First-principles data

Calculations on Ti2VCN2 in P3m1 with PBEsol yield a C33 of 540.6 GPa, a C44 of 229.5 GPa, an intraband plasma frequency ωp (isotropic average) of 5.247 eV, an ωp (basal plane) of 5.289 eV, a free-carrier plasma energy in the c direction of 5.163 eV and a product of resistivity and electron mean free path, averaged over directions of 9.031 10⁻¹⁶ Ω m². With r2SCAN, we obtain for W₂MoTa in P4/mmm a C33 of 483.9 GPa, a C44 of 110.1 GPa, an intraband plasma frequency ωp (isotropic average) of 6.802 eV, an ωp (basal plane) of 6.745 eV, a free-carrier plasma energy in the c direction of 6.915 eV and a product of resistivity and electron mean free path, averaged over directions of 10.53 10⁻¹⁶ Ω m². With PBEsol, we obtain for cristobalite-type BPO4 in I-4 (at 4 GPa) a C33 of 182.1 GPa, a C44 of 72.80 GPa, a Poisson's ratio νH in the Hill approximation of 0.160, a speed of sound (longitudinal, polycrystalline) of 7.271 km s⁻¹, a polycrystalline transverse sound velocity of 4.627 km s⁻¹ and a Debye temperature from elastic wave velocities of 704.0 K. Calculations on LaKO₂ in R3̄m with LDA yield a C33 of 99.78 GPa, a C44 of 28.83 GPa, a Poisson's ratio νH in the Hill approximation of 0.278, a speed of sound (longitudinal, polycrystalline) of 5.186 km s⁻¹, a polycrystalline transverse sound velocity of 2.878 km s⁻¹ and a Debye temperature from elastic wave velocities of 367.2 K. Calculations on TiHf₂C₃ in P3̄m1 with r2SCAN yield a C33 of 490.6 GPa, a C44 of 191.6 GPa, a Poisson's ratio νH in the Hill approximation of 0.196, a speed of sound (longitudinal, polycrystalline) of 6.920 km s⁻¹, a polycrystalline transverse sound velocity of 4.256 km s⁻¹ and a Debye temperature from elastic wave velocities of 615.4 K. Calculations on ordered Mg₀.₅Zn₀.₅S₀.₅Se₀.₅ in P3m1 (-0.5% biaxial strain in the (0001) plane) with PBEsol yield a C33 of 113.6 GPa, a C44 of 16.49 GPa, an E_strained − E_unstrained of 0.526 meV/atom, an average in-plane stress (σxx + σyy)/2 (tensile > 0) of -0.548 GPa, a Poisson's ratio νH in the Hill approximation of 0.346 and a speed of sound (longitudinal, polycrystalline) of 4.894 km s⁻¹. Calculations on InScYN₃ in P3m1 with PBEsol yield a C33 of 344.2 GPa, a C44 of 88.25 GPa, a Poisson's ratio νH in the Hill approximation of 0.261, a speed of sound (longitudinal, polycrystalline) of 7.145 km s⁻¹, a polycrystalline transverse sound velocity of 4.062 km s⁻¹ and a Debye temperature from elastic wave velocities of 577.3 K. With PBEsol, we obtain for YNaS₂ in R3̄m (at 0.5 GPa) a C33 of 71.50 GPa, a C44 of 28.50 GPa, a Poisson's ratio νH in the Hill approximation of 0.235, a speed of sound (longitudinal, polycrystalline) of 5.330 km s⁻¹, a polycrystalline transverse sound velocity of 3.136 km s⁻¹ and a Debye temperature from elastic wave velocities of 370.3 K. Calculations on NbZr₂CN₂ in P3̄m1 with PBEsol yield a C33 of 464.0 GPa, a C44 of 209.8 GPa, an intraband plasma frequency ωp (isotropic average) of 5.917 eV, an ωp (basal plane) of 5.921 eV, a free-carrier plasma energy in the c direction of 5.909 eV and a product of resistivity and electron mean free path, averaged over directions of 10.43 10⁻¹⁶ Ω m². Calculations on wurtzite ZnS in P63mc with PBEsol yield a C33 of 150.5 GPa, a C44 of 28.49 GPa, a Poisson's ratio νH in the Hill approximation of 0.312, a speed of sound (longitudinal, polycrystalline) of 5.437 km s⁻¹, a polycrystalline transverse sound velocity of 2.844 km s⁻¹ and a Debye temperature from elastic wave velocities of 353.5 K. As measured, it has a C33 of 140 GPa (single crystal, ultrasonic), a C44 of 28.6 GPa and a Poisson's ratio of 0.31 (single crystal). As measured, ZnS (phase not stated) has a Debye temperature of 336 K. As measured, ZnS (sphalerite, F-43m) has a longitudinal speed of sound of 5.38 km/s (isotropic polycrystalline average) and a transverse speed of sound of 2.56 km/s. Calculations on α-CsHF2 in I4/mcm with PBEsol yield a C33 of 40.66 GPa, a C44 of 6.62 GPa, a Poisson's ratio νH in the Hill approximation of 0.331, a speed of sound (longitudinal, polycrystalline) of 2.882 km s⁻¹, a polycrystalline transverse sound velocity of 1.450 km s⁻¹ and a Debye temperature from elastic wave velocities of 184.9 K. Calculations on Cu₂KSe₂ in I4/mmm with PBEsol yield a C33 of 42.43 GPa, a C44 of 16.69 GPa, a Poisson's ratio νH in the Hill approximation of 0.318, a speed of sound (longitudinal, polycrystalline) of 3.385 km s⁻¹, a polycrystalline transverse sound velocity of 1.748 km s⁻¹ and a Debye temperature from elastic wave velocities of 212.0 K. With PBEsol, we obtain for AlWTiC in P6₃mc a C33 of 333.0 GPa, a C44 of 149.9 GPa, a Poisson's ratio νH in the Hill approximation of 0.211, a speed of sound (longitudinal, polycrystalline) of 6.550 km s⁻¹, a polycrystalline transverse sound velocity of 3.963 km s⁻¹ and a Debye temperature from elastic wave velocities of 552.6 K. With PBE+D3(BJ), we obtain for brucite MgH₂O₂ in P3̄m1 (+2% biaxial strain in the (0001) plane) a C33 of 73.12 GPa, a C44 of 29.42 GPa, an E_strained − E_unstrained of 3.537 meV/atom, an average in-plane stress (σxx + σyy)/2 (tensile > 0) of 3.826 GPa and a Poisson's ratio νH in the Hill approximation of 0.178. Experimentally, unstrained MgH2O2 (brucite, trigonal, P-3m1) has a C33 of 46.3 GPa (single crystal, 300 K, Brillouin scattering) and a C44 of 21.7 GPa (single crystal, 300 K, Brillouin scattering). Calculations on ZnBeS₂ in P3m1 (+1.5% biaxial strain in the (0001) plane) with PBEsol yield a C33 of 182.1 GPa, a C44 of 38.00 GPa, an E_strained − E_unstrained of 3.666 meV/atom, an average in-plane stress (σxx + σyy)/2 (tensile > 0) of 2.557 GPa, a Poisson's ratio νH in the Hill approximation of 0.268 and a speed of sound (longitudinal, polycrystalline) of 6.356 km s⁻¹. With PBEsol, we obtain for TaMo2Pt in P42/mmc a C33 of 485.4 GPa, a C44 of 57.58 GPa, a Poisson's ratio νH in the Hill approximation of 0.339, a speed of sound (longitudinal, polycrystalline) of 5.192 km s⁻¹, a polycrystalline transverse sound velocity of 2.564 km s⁻¹ and a Debye temperature from elastic wave velocities of 341.6 K. Calculations on Mg₂CaN₂ in P3̄m1 with PBEsol yield a C33 of 173.2 GPa, a C44 of 92.68 GPa, a Poisson's ratio νH in the Hill approximation of 0.209, a speed of sound (longitudinal, polycrystalline) of 8.394 km s⁻¹, a polycrystalline transverse sound velocity of 5.091 km s⁻¹ and a Debye temperature from elastic wave velocities of 712.2 K. With PBEsol, we obtain for AlIn₂N₃ in P3̄m1 a C33 of 421.5 GPa, a C44 of 111.2 GPa, a Poisson's ratio νH in the Hill approximation of 0.255, a speed of sound (longitudinal, polycrystalline) of 6.950 km s⁻¹, a polycrystalline transverse sound velocity of 3.987 km s⁻¹ and a Debye temperature from elastic wave velocities of 590.1 K. Calculations on ordered In₀.₅Ga₀.₅N in R3̄m with PBEsol yield a C33 of 413.6 GPa, a C44 of 108.3 GPa, a Poisson's ratio νH in the Hill approximation of 0.300, a speed of sound (longitudinal, polycrystalline) of 6.328 km s⁻¹, a polycrystalline transverse sound velocity of 3.381 km s⁻¹ and a Debye temperature from elastic wave velocities of 505.7 K. With PBEsol, we obtain for HfZr2TiN4 in I-4m2 a C33 of 598.9 GPa, a C44 of 130.9 GPa, a Poisson's ratio νH in the Hill approximation of 0.247, a speed of sound (longitudinal, polycrystalline) of 7.598 km s⁻¹, a polycrystalline transverse sound velocity of 4.401 km s⁻¹ and a Debye temperature from elastic wave velocities of 650.9 K. Calculations on MoGeSi in I4mm with PBEsol yield a C33 of 433.1 GPa, a C44 of 182.0 GPa, an intraband plasma frequency ωp (isotropic average) of 2.280 eV, an ωp (basal plane) of 2.113 eV, a free-carrier plasma energy in the c direction of 2.582 eV and a product of resistivity and electron mean free path, averaged over directions of 55.31 10⁻¹⁶ Ω m². Calculations on Ga₃Pt₂ in P3̄m1 with PBEsol yield a C33 of 231.0 GPa, a C44 of 49.93 GPa, a Poisson's ratio νH in the Hill approximation of 0.366, a speed of sound (longitudinal, polycrystalline) of 4.176 km s⁻¹, a polycrystalline transverse sound velocity of 1.918 km s⁻¹ and a Debye temperature from elastic wave velocities of 253.9 K. Calculations on Ni₂LaSi₂ in I4/mmm with PBEsol yield a C33 of 182.0 GPa, a C44 of 73.77 GPa, a Poisson's ratio νH in the Hill approximation of 0.293, a speed of sound (longitudinal, polycrystalline) of 5.760 km s⁻¹, a polycrystalline transverse sound velocity of 3.117 km s⁻¹ and a Debye temperature from elastic wave velocities of 412.1 K. With PBEsol, we obtain for SnZrS₄ in I4̄ a C33 of 27.69 GPa, a C44 of 9.19 GPa, a Poisson's ratio νH in the Hill approximation of 0.269, a speed of sound (longitudinal, polycrystalline) of 2.336 km s⁻¹, a polycrystalline transverse sound velocity of 1.314 km s⁻¹ and a Debye temperature from elastic wave velocities of 143.6 K.